## YHBrI (space group P63mc), nanosheet, 2 layers thick
HSE06+D3 results
remark: doubtful
electron affinity: 2.32 eV

## Fe4CoPt (space group P2/m)
LDA results
magnetization M: 2.17 μB per atom

## ordered Cs0.4Li0.6I (space group C2/m), (010)-oriented surface, slab thickness = 9.3 Å
PBEsol results
electron affinity: 1.90 eV

## ScAlGeSe (space group I-4m2)
r²SCAN results
electronic DOS in a window of about ±0.4 eV centered on the Fermi energy: 0.314 states/eV per atom
mixing enthalpy with respect to P4/mmm Sc2GeSe and P4/mmm Al2GeSe: 87.13 meV per atom

## CoPt2Ni3 (space group P3m1), (11-20)-oriented surface, slab thickness = 6.6 Å
PBEsol results
surface energy σ: 2.35 J/m2

## cubic dicalcium stannide (space group Fm-3m), (110)-oriented surface, slab thickness = 10.6 Å
HSE06 results
remark: doubtful: it includes the strain energy of another functional's geometry
surface energy σ: 0.64 J/m2

## TmIn3 (space group Pm-3m)
r²SCAN results
formation enthalpy: -0.46 eV per atom

## MgC2 (space group P42/mnm), (110) surface, 11.1 Å film
LDA results
electron affinity: 4.17 eV

## Ni6Pd2Sn3Sb (space group Pmm2)
r²SCAN results
electronic DOS in a window of about ±0.4 eV centered on the Fermi energy: 0.616 states/eV per atom
G_H: 43.73 GPa
E_Hill: 118.8 GPa
Poisson's ratio (Hill): 0.359
longitudinal wave speed c_L in a polycrystal: 4.699 km s⁻¹
v_t (polycrystal): 2.206 km s⁻¹

## RhCo (space group P3m1)
vdW-DF-cx results
remark: doubtful: it includes the strain energy of another functional's geometry
formation enthalpy: 0.08 eV per atom

## AgCd2GaS4 (space group Pmn21), Pt substituting for Ag, 1 in 4
HSE06 results
calculated widest band gap in the vicinity of the Fermi level: 1.349 eV
calculated HOMO-LUMO energy gap ΔE_HL: 1.349 eV
cell spin magnetic moment: 1 μB
largest on-site spin moment: 0.551 μB
experimental value: undoped AgCd2GaS4 (Pmn21): band gap 2.15 eV (300 K)

## RhCu4Al5 (space group P4/m), (110)-oriented surface, slab thickness = 18.6 Å
PBEsol results
surface energy σ: 1.72 J/m2

## LaLuNi2Sn (space group Cmmm)
r²SCAN results
electronic DOS in a window of about ±0.4 eV centered on the Fermi energy: 0.617 states/eV per atom
mixing enthalpy with respect to P4/mbm La2Ni2Sn and P4/mbm Lu2Ni2Sn: 34.27 meV per atom

## Ca2Cu3ZnGe4 (space group P-4m2), neutral antisite Ca on the Cu sublattice (4-fold site), periodic cell with 30 atoms
r²SCAN results
mean radial displacement of the defect's first coordination shell (positive outward): 0.244 Å
maximum host-atom displacement: 0.252 Å

## CaCu6Sb4 (space group P3), neutral Cu vacancy (10-fold site), 33-atom cell
LDA results
electronic DOS in a window of about ±0.4 eV centered on the Fermi energy: 0.374 states/eV per atom

## In2GaAl3As6 (space group P3m1), neutral As vacancy (site 2 of 6), 36-atom cell
DD-RSH-CAM results
remark: doubtful
cell spin magnetic moment: 1 μB

## Ag2GeTe3 (space group Cmc21), (110)-oriented surface, slab thickness = 19.8 Å
PBEsol+D3(BJ) results
remark: doubtful: it includes the strain energy of another functional's geometry
surface energy σ: 0.46 J/m2

## SnZnTe2 (space group P63mc), nanosheet, 2 layers thick
r²SCAN results
remark: doubtful
ionization energy: 5.90 eV

## Ru4Rh3 (space group P63/m), (0001)-oriented surface, slab thickness = 8.5 Å
r²SCAN results
surface energy σ: 2.60 J/m2

## Pd3Au2Al (space group Cmmm)
OFR2 results
electronic DOS in a window of about ±0.4 eV centered on the Fermi energy: 0.300 states/eV per atom

## Ga3Al2B3P8 (space group P222), Si-on-Ga substitution (site 2 of 2), on 1 of 6 sublattice sites
LDA results
calculated widest band gap in the vicinity of the Fermi level: 0.679 eV
calculated HOMO-LUMO energy gap ΔE_HL: 0.000 eV

## RbSnInCl6 (space group P312), (11-20) surface, 3.5 Å film
MS1 results
ionization energy: 6.93 eV

## ordered Hf0.25Zr1.75N (space group P3m1)
PET-OMAD-S (machine-learned potential) results
volume per atom: 15.8 Å³ per atom

## zinc aluminate spinel (space group Fd-3m), Sn-on-Zn substitution, on 1 of 8 sublattice sites
HSE06 results
calculated widest band gap in the vicinity of the Fermi level: 3.357 eV
calculated HOMO-LUMO energy gap ΔE_HL: 2.726 eV

## Li2HfCl6 (lithium hexachlorohafnate), S-on-Cl substitution in a sheet, on 1 of 24 sublattice sites
PBEsol results
ionization energy: 6.80 eV

## CuHfP2 (space group P4/nmm), (100)-oriented surface, slab thickness = 10.6 Å
HSE06 results
electron work function: 4.73 eV

## MgCd2ZnTe4 (space group R3m), P-on-Te substitution (next to 1 Cd and 3 Zn), on 1 of 16 sublattice sites
HSE06 results
calculated HOMO-LUMO energy gap ΔE_HL: 0.000 eV

## CaCuZnAl (space group R3m), neutral Ca monovacancy, periodic cell with 32 atoms
HISS results
electronic DOS in a window of about ±0.4 eV centered on the Fermi energy: 0.296 states/eV per atom

## Cs2RuCl5Br (space group I4mm)
SCAN+rVV10 results
electronic DOS in a window of about ±0.4 eV centered on the Fermi energy: 0.348 states/eV per atom
electron spin polarization in an energy window around E_F: -99.73 %
largest on-site spin moment: 1.471 μB

## KMgCl3 (potassium magnesium trichloride) (space group P4/mbm), neutral Cl monovacancy (2-fold site), 40-atom cell, chemical potentials of the pure elements
HSE06 results
remark: doubtful: it includes the strain energy of another functional's geometry
defect formation energy: 4.56 eV

## smirnite (Bi2TeO5)
LDA results
remark: doubtful: it includes the strain energy of another functional's geometry
formation enthalpy: -1.51 eV per atom

## Mn5FeNi4 (space group P4/m)
EV93 results
electronic DOS in a window of about ±0.4 eV centered on the Fermi energy: 0.679 states/eV per atom
electron spin polarization in an energy window around E_F: -31.23 %
largest on-site spin moment: 3.595 μB